With DFT-PBEsol, we obtain for Nb6PbSi (Pm-3) a bulk modulus B0 of 183 GPa.

Calculations on Te_Cl (9-fold site) in BaSrF2ClI (Pm) (12.5% Te) with DFT-PBEsol yield a unit cell dimension a of 8.055 Å, a unit-cell parameter b of 4.286 Å, a unit cell dimension c of 8.597 Å, an avg. dopant–NN distance (9 neighbors) of 3.429 Å and a lattice volume change on a per-atom basis of 1.534 %.

In the lab, KCl (Fm-3m) shows a band gap of 8.4 eV (rocksalt). With BLYP, we obtain for KCl (muriate of potash) a theoretical largest eigenvalue gap in the neighborhood of the Fermi level of 5.036 eV and a theoretical E_LUMO − E_HOMO of 5.036 eV.

Calculations on the (100) surface of In2Ga3P5 (Imm2) (6.0 Å film) with DFT-PBE yield an ionisation energy of 5.4 eV.

Calculations on a (100) slab of ordered Ta0.5Nb0.5Ru (P2/m) (9.0 Å film) with DFT-PBEsol yield an average distance from each atom to its closest neighbor of 2.624 Å, a distance between the top and bottom atomic planes of the slab of 6.849 Å and a shortest interatomic distance of 2.545 Å.

With DFT-PBE, we obtain for V_Ge[0] in ordered Si0.875Ge0.125 (P-43m) (32-atom cell) a mean radial shift ⟨Δr⟩ of the defect's first neighbours (negative if inward) of -0.131 Å and a maximum host-atom displacement of 0.131 Å.

With DFT-PBE, we obtain for a (0001) slab of δ-Ni2Al3 (9.8 Å film) a theoretical band-gap energy of 0.0 eV.

Measurements on Pd2Si (P-62m) find a density of 9.589 g/cm³ (Fe2P type, X-ray density) and a = 6.496, c = 3.433 Å (Fe2P type). Calculations on palladosilicide (dipalladium silicide) with DFT-PBEsol yield a crystal density of 9.589 g/cm3, an average distance from each atom to its closest neighbor of 2.456 Å, a unit cell dimension a of 6.469 Å, a unit cell dimension c of 3.454 Å and a mean interatomic distance between silicon and its 9 nearest neighbouring atoms of 2.530 Å.

With DFT-r2SCAN, we obtain for the (110) surface of 3C-SiC (F-43m) (6.2 Å film, hydrogen-capped) a z_max − z_min of the non-H nuclei in the slab of 4.592 Å and a minimum pair distance r_min (H atoms omitted) of 1.864 Å.

Calculations on the Nb-W-Mo compound NbW2Mo2 (I4mm) with WC yield an average DOS within approximately ±0.4 eV of the Fermi level of 0.455 states/eV per atom.

With DFT-r2SCAN, we obtain for a (11-20) slab of NaCoOTe (R3m) (9.8 Å film) (remark: doubtful: the cells may differ in a second way, such as a distortion that only some of them made, so their differences needn't come from the stated change) a magnetic moment of 0.5 Bohr magnetons per atom.

With DFT-r2SCAN, we obtain for a sheet of beta-PbO (Pbcm) (1 layer) a me* of 0.41 m_0.

Calculations on the (101) surface of TaP4 (P4/mmm) (10.8 Å film) with DFT-PBE yield a work function of 4.7 eV.

Calculations on ordered InP0.5Sb0.5 (R-3m) with DFT-PBE yield an average DOS within approximately ±0.2 eV of the Fermi level of 0.488 states/eV per atom and a mean Fermi velocity ⟨vF⟩ of 7.866 10⁵ m/s.

With PET-MAD-S 1.6 (machine-learned potential), we obtain for TiNbSi4 (titanium niobium silicide) (Amm2) a bulk modulus B0 of 140 GPa.

Measurements on PbS0.5Se0.5 (alloy, Fm-3m) find a band gap of 0.33 eV (300 K). Calculations on ordered PbS0.5Se0.5 (R-3m) with DFT-r2SCAN yield a theoretical band-gap energy of 0.5 eV.

With HSE06@PBE, we obtain for O_N (site 2 of 3) in B4N3P (Cm) (1 in 12) a theoretical largest eigenvalue gap in the neighborhood of the Fermi level of 1.146 eV, a theoretical E_LUMO − E_HOMO of 1.146 eV, a total magnetization of the cell of 1 Bohr magnetons and a highest spin moment of any atom of 0.136 Bohr magnetons.

In the lab, Ta2O5 (phase not stated) shows a band gap of 4.1 eV (approximate value). With HSE06@PBE, we obtain for Ta2O5 (ditantalum pentoxide) (Cmmm) a theoretical band-gap energy of 4.0 eV.

Calculations on O_i[0] in Zr2GeSiO8 (I-4) (24-atom cell) with PBE0@PBE yield a theoretical largest eigenvalue gap in the neighborhood of the Fermi level of 6.844 eV and a theoretical E_LUMO − E_HOMO of 6.844 eV.

Calculations on a (100) slab of Sr2ZrTiO6 (strontium zirconium titanium oxide) (I4/m) (11.1 Å film) with r²SCAN+D3(BJ)-ATM yield an ionisation energy of 6.4 eV.

With DFT-PBE, we obtain for VTaO4 (vanadium tantalum oxide) (I-4m2) an average DOS within approximately ±0.2 eV of the Fermi level of 0.381 states/eV per atom, a spin polarization near the Fermi level of 89.78 % and a highest spin moment of any atom of 2.045 Bohr magnetons.

With PBE+D3(BJ), we obtain for NbMo2WS3Se5 (Pm) an enthalpy of formation of -0.8 eV/atom.

With DFT-r2SCAN, we obtain for a (001) film of CaGe (about 8 Å thick, with Gd for the outermost Ca) (remark: doubtful) an average DOS within approximately ±0.2 eV of the Fermi level of 0.363 states/eV per atom and a spin polarization near the Fermi level of 56.87 %.

With DFT-PBEsol, we obtain for a 2D sheet of As2Se3 (diarsenic triselenide) a unit cell dimension a of 4.138 Å, a unit-cell parameter b of 12.02 Å, an average distance from each atom to its closest neighbor of 2.401 Å, an out-of-plane distance between the outermost atoms of 2.942 Å and a mean interatomic distance between selenium and its 2 nearest neighbouring atoms of 2.438 Å.

With DFT (LDA), we obtain for Au substituting for Co in RuCo2NiSi8 (P4/mmm) (1 in 4) an average DOS within approximately ±0.4 eV of the Fermi level of 0.295 states/eV per atom.

With DFT-PBEsol, we obtain for Al2In4SbAs4P (P1) an enthalpy of formation of -0.2 eV/atom.

Calculations on the Ru-Cu-Al compound RuCuAl4 (R-3m) with PET-MAD-S 1.6 (machine-learned potential) yield a VRH shear modulus G of 42.75 GPa, a modulus of elasticity (Hill average) of 113.9 GPa, an elastic constant C11 of 174.3 GPa, an elastic constant C12 of 89.58 GPa, an elastic constant C13 of 78.10 GPa and an elastic constant C33 of 180.7 GPa.

Calculations on a (10-10)-oriented film of ZrGe (zirconium monogermanide) (about 10 Å thick) with rev-vdW-DF2 yield a theoretical band-gap energy of 0.0 eV.

Calculations on a (110) slab of Ti-Co-Cu-Al compound TiCoCuAl (P4mm) (6.0 Å film) with DFT-PBE yield an average DOS within approximately ±0.2 eV of the Fermi level of 0.638 states/eV per atom.

With DFT-PBEsol, we obtain for H_i[0] in SrSi2 (strontium disilicide) (P4332) (24-atom cell) a maximum host-atom displacement of 0.244 Å.

Calculations on the (11-20) surface of In3PAsSb (P3m1) (8.9 Å film) with DFT-PBE yield an electron affinity χ of 4.0 eV.

Calculations on H_i[0] in ordered Sb2S1.5Te1.5 (Cm) (30-atom cell) with PBE+D3(BJ) yield a maximum host-atom displacement of 0.360 Å.